Compound; Symmetry; System; Method; Remark; Top optical phonon [cm-1]; experiment
SrLaGaO4; I4mm; on the lattice of SrLaAlO4; r2SCAN meta-GGA; without LO-TO splitting; 733; unstrained SrLaGaO4 (alloy, I4/mmm): highest zone-centre phonon = 663.2 cm⁻¹ (300 K, infrared reflectance fit)
Ta₄Co₃Ni; Amm2, #38; -; GGA-PBEsol; without LO-TO splitting; 243; -
C₂₂H₁₄N₂; P2₁/c, #14; at p = 3 GPa; HSE06+D3(BJ); without LO-TO splitting; 3599; -
TiMn; P4/nmm, #129; -; BEEF-vdW; "doubtful: it relaxed to a cell whose proportions differ from the given one's by over 8%; without LO-TO splitting"; 296; -
MgZn₅Te₆; P3m1, #156; -; MACE-MPA-0 (machine-learned potential); without LO-TO splitting; 260; -
ordered CdBeSe₀.₅Te₁.₅; P3m1, #156; -; GGA-PBEsol; without LO-TO splitting; 483; -
ordered Ga₀.₅In₀.₅S; R-3m, #166; -; PET-MAD-S 1.6 (machine-learned potential); without LO-TO splitting; 299; -
PdCoCu₄; Pmmm, #47; -; SevenNet-l3i5 (machine-learned potential); without LO-TO splitting; 284; -
Pb₄MgSe₃Te₂; R-3m, #166; -; PET-OMat-S (machine-learned potential); without LO-TO splitting; 215; -
ordered Sb₀.₅P₀.₅As₂Al₂; Imm2, #44; -; MACE-MPA-0 (machine-learned potential); without LO-TO splitting; 403; -
CaCoS₂O₈; C2/m, #12; -; MACE-MPA-0 (machine-learned potential); without LO-TO splitting; 1139; -
Nb₇Ti; I4/mmm, #139; -; HSEsol; without LO-TO splitting; 227; -
BaYPt₄; F-43m, #216; -; MACE-MPA-0 (machine-learned potential); without LO-TO splitting; 185; -
KIBr2; P63/mmc; -; GGA-PBEsol; without LO-TO splitting; 209; -
CdYCu₄; F-43m, #216; -; PET-MAD-S 1.6 (machine-learned potential); without LO-TO splitting; 262; -
Y₃Si₂C₂; I4/mmm, #139; -; SevenNet-l3i5 (machine-learned potential); without LO-TO splitting; 906; -